- GaAlAs2 [P3m1, #156]: PBE bulk modulus 64 GPa
- La5Pb3Br [P63/mcm, #193]: PBEsol bulk modulus 55 GPa
- WZ AlAs: PET-MAD-S 1.6 (machine-learned potential) bulk modulus 69 GPa [experimental value: AlAs (F-43m): bulk modulus = 74 GPa (X-ray diffraction in a diamond anvil cell)]
- Au3Ag [Pm-3m, #221], in the Au3Zn lattice: PET-OMat-S (machine-learned potential) bulk modulus 151 GPa
- rock salt TlBr [Fm-3m, #225]: PBE bulk modulus 17 GPa [experimental value: TlBr (CsCl type, Pm-3m): bulk modulus = 21.3 GPa (300 K, isothermal, converted from adiabatic value)]
- L12 ZrAl3 [Pm-3m, #221]: PBE bulk modulus 103 GPa
- NaLaSeTe [R3m, #160]: PET-MAD-S 1.6 (machine-learned potential) bulk modulus 32 GPa
- Li2TaNbO6 [Pmm2, #25]: PBE bulk modulus 119 GPa
- InGaP2 [P3m1, #156]: SevenNet-l3i5+D3(BJ) (machine-learned potential) bulk modulus 64 GPa
- Ga2AlAs2Sb [P3m1]: PBEsol bulk modulus 62 GPa
- BiSbTe3 [R3m, #160]: PBE+D3(BJ) bulk modulus 39 GPa
- RuPt2Te6 [C2/m, #12]: PET-OMAD-S (machine-learned potential) bulk modulus 63 GPa